| compound | symmetry | case | method | remark | result | experimental value |
|---|---|---|---|---|---|---|
| cesium beryllium phosphide (Cs₄BeP₂) | R-3m | - | r²SCAN+SOC | - | direction-averaged hole mass m_h (harmonic mean) 1.295 m₀ | - |
| magnesium lead selenide (MgPb₄Se₅) | C2/m | - | PBEsol | - | lowest optical phonon frequency at Γ (imaginary shown as negative) 41.34 cm^-1 | - |
| barium strontium chloride (Ba₂SrCl₆) | P-62m | - | PET-OMat-S (machine-learned potential) | - | Voigt–Reuss–Hill shear modulus 14.42 GPa; polycrystalline Young's modulus (Hill) 37.88 GPa; single-crystal elastic constant C11 54.01 GPa; single-crystal elastic constant C12 29.67 GPa; single-crystal elastic constant C13 22.40 GPa; single-crystal elastic constant C33 49.28 GPa | - |
| SrW4O12 | Im-3m | neutral O interstitial, 34-atom cell | r²SCAN | - | largest displacement of a host atom 0.038 Å | - |
| ytterbium platinum germanide (YbPtGe) | Pnma | (010) surface plane, film thickness 8.7 Å | PBEsol | - | surface energy γ 1.38 J m-2 | - |
| calcium gold germanide (Ca₅Au₄Ge) | P4/mmm | (110) surface plane, film thickness 5.0 Å | HSE06 | - | calculated band gap 0.00 eV | - |
| scandium iridium phosphide (Sc₂Ir₅P₂) | P4/mmm | neutral vacancy on the Ir sublattice (14-fold site), 36-atom simulation cell, with respect to the elemental phases | PBEsol | - | E_form 1.95 eV | - |
| VOF | P41212 | (001) surface, 6.1 Å film | WC | - | total magnetic moment per atom 0.67 Bohr magnetons per atom | - |
| Sc4Pt2AgZn | R-3m | (11-20) surface, 9.3 Å film | r²SCAN | - | surface energy γ 1.28 J m-2 | - |
| Y2Pt6P | C2/m | neutral Pt interstitial, 36-atom cell, from the pure elements | r²SCAN | - | E_form 2.46 eV | - |
| CaTlTeI | R3m | - | r²SCAN+rVV10 | - | length of lattice vector a 4.510 Å; cell length c 25.33 Å | - |
| Fe-Pt-Pd compound Fe₅Pt₄Pd | P2/m | (110) surface plane, film thickness 9.2 Å | vdW-DF | - | average DOS within approximately ±0.2 eV of the Fermi level 0.899 states/eV per atom; electron spin polarization in an energy window around E_F -51.65 %; maximum site-projected spin moment 3.148 μB | - |
| niobium tungsten molybdenum carbide (NbWMo₂C₂) | P2₁ | - | SevenNet-l3i5 (machine-learned potential) | - | ΔH_f -0.25 eV per atom | - |
| TiRhCuAl | F-43m | - | r²SCAN+D3(BJ) | - | average DOS within approximately ±0.4 eV of the Fermi level 0.650 states/eV per atom | - |
| ordered Hf₀.₅Zr₀.₅S₀.₂₅Se₁.₇₅ | P3m1 | neutral Hf self-interstitial, 48-atom simulation cell, with respect to the elemental phases | vdW-DF-cx | doubtful: it includes the strain energy of another functional's geometry | E_form -1.13 eV | - |
| ordered GeSb₂Se₀.₅Te₃.₅ | Cm | - | HSE06 | - | calculated HOMO-LUMO energy gap ΔE_HL 0.193 eV | - |
| BaCa4Te5 | C2/m | (100) surface, 13.1 Å film | PBEsol | - | E_vac − E_CBM 3.68 eV | - |
| Cu8In3Sn | Cm | neutral N interstitial, 36-atom cell, from the pure elements | MACE-MPA-0 (machine-learned potential) | - | E_form 1.68 eV | - |
| Co-Pd-Ni compound Co₂Pd₂Ni | I4mm | - | MACE-MPA-0 (machine-learned potential) | - | single-crystal elastic constant C44 108.4 GPa; Poisson's ratio from the Hill-averaged bulk and shear moduli 0.320; longitudinal acoustic velocity (polycrystalline average) 5.313 km s⁻¹; polycrystalline transverse sound velocity 2.735 km s⁻¹; elastic Debye temperature θ_D 389.2 K | - |
| LaPt3B | P4mm | - | HSE06 | - | bulk modulus B 177 GPa | - |
| trigonal bismuth trifluoride(0001) slab | - | film thickness 10.7 Å | r²SCAN+SOC | - | calculated minimum direct energy gap 4.346 eV | - |
| CaLaPTe | R3m | - | SevenNet-0 (machine-learned potential) | - | bulk modulus B 52 GPa | - |
| hafnium trisulfide | P2₁/m | substitutional Y on the Hf site, 1/8 substitution | mTASK | - | calculated largest gap near E_F 1.938 eV; calculated HOMO-LUMO energy gap ΔE_HL 0.083 eV | undoped HfS3 (monoclinic P2_1/m, P21/m): band gap 2.45 eV (single crystal, UV-VIS absorption) |
| Ti-Pd-In compound TiPd₆In | P4/mmm | - | MS1 | - | average DOS within approximately ±0.4 eV of the Fermi level 0.519 states/eV per atom | - |
| ordered Mg₀.₄Cd₀.₂Zn₀.₄O | I-4m2 | - | BEEF-vdW | - | calculated largest gap near E_F 1.327 eV; calculated HOMO-LUMO energy gap ΔE_HL 1.327 eV | - |
| chalcopyrite-type CuPN₂ | - | substitutional In on the P site, 1/8 substitution | HSE06 | doubtful: it includes the strain energy of another functional's geometry | substitutional energy 5.16 eV | - |
| Ba-Ti-Bi compound BaTiBi₃ | P6₃/mmc | substitutional Rb on the Ba site, 1/6 substitution | r²SCAN+rVV10 | - | average DOS within approximately ±0.4 eV of the Fermi level 0.595 states/eV per atom | - |
| AgCrO3F | C2/m | sheet, 2 layers | r²SCAN+rVV10 | - | IP 7.59 eV | - |
| Hf3TaNi2 | Fmm2 | neutral Ni-on-Hf antisite (next to 7 Hf, 4 Ni and 4 Ta), 36-atom cell, from the pure elements | MS1 | doubtful: it includes the strain energy of another functional's geometry | E_form 0.38 eV | - |
| indium telluride (In₂Te) | P-3m1 | - | r²SCAN+SOC | - | calculated band gap 0.00 eV | - |
| HgZn2SeTe2 | Cm | - | PBEsol | - | calculated HOMO-LUMO energy gap ΔE_HL 0.000 eV | - |
| TiNi3Al4 | I4/mmm | (100) surface, 3.9 Å film | PBEsol | - | average DOS within approximately ±0.2 eV of the Fermi level 0.942 states/eV per atom; electron spin polarization in an energy window around E_F 15.74 %; maximum site-projected spin moment 0.504 μB | - |